MS2 gives BiSn₂Cu₄Sb [P-6m2] (m/n superlattice, m = 1, n = 1) (remark: doubtful: it includes the strain energy of another functional's geometry) a ΔE_f of -0.02 eV/atom. LAK predicts that SnBa₆GeO₂ [P4/mmm] (m/n superlattice, m = 1, n = 1) (remark: doubtful: it includes the strain energy of another functional's geometry) has a ΔE_f of -1.48 eV/atom. RPA@r²SCAN gives 3R-MoS2 [R3m] a ΔE_f of -1.04 eV/atom. Measurements on MoS2 (P63/mmc) find a formation enthalpy of -276.1 kJ/mol (single crystal, 298 K). rev-vdW-DF2 gives InHfN₂ [P4/mmm] (m/n superlattice, m = 1, n = 1) a ΔE_f of -0.76 eV/atom. HSE predicts that Ag₂YbLiP₂ [P-3m1] has a ΔE_f of -0.55 eV/atom. LDA predicts that PtSnZr₂ [Amm2] (m/n superlattice, m = 1, n = 1) (remark: doubtful: it includes the strain energy of another functional's geometry) has a ΔE_f of -0.72 eV/atom. LDA predicts that ZnHg₅Se₂Te₄ [P3m1] (remark: doubtful: it includes the strain energy of another functional's geometry) has a ΔE_f of -0.16 eV/atom. MACE-MPA-0 (machine-learned potential) predicts that B2 YMg has a ΔE_f of -0.11 eV/atom. Experimentally, it has a formation enthalpy of -25.3 kJ/mol (by calorimetry). PET-OMAD-S (machine-learned potential) predicts that Hf₂As [I4/mmm] has a ΔE_f of -0.75 eV/atom. rev-vdW-DF2 gives WReTe₄ [P-6m2] (m/n superlattice, m = 1, n = 1) a ΔE_f of 0.09 eV/atom. GGA-PBEsol predicts that AgLaPt2Al2 [P-3m1] has a ΔE_f of -0.88 eV/atom. r²SCAN predicts that Rh₂Ir₂ZrY₃ [P4mm] (m/n superlattice, m = 2, n = 2) has a ΔE_f of -0.92 eV/atom. HSE predicts that ZnSiSb2 [I-42d] has a ΔE_f of -0.03 eV/atom. LDA gives MoTaTi₂GeSi [Pm] (m/n superlattice, m = 2, n = 2) (remark: doubtful: it includes the strain energy of another functional's geometry) a ΔE_f of -0.45 eV/atom. MS2 predicts that Pt₂Ta [Cmcm] (remark: doubtful: it includes the strain energy of another functional's geometry) has a ΔE_f of -0.74 eV/atom. LAK gives HfZrAl3 [C2] (4 + 4 superlattice) (remark: doubtful: it includes the strain energy of another functional's geometry) a ΔE_f of -0.54 eV/atom.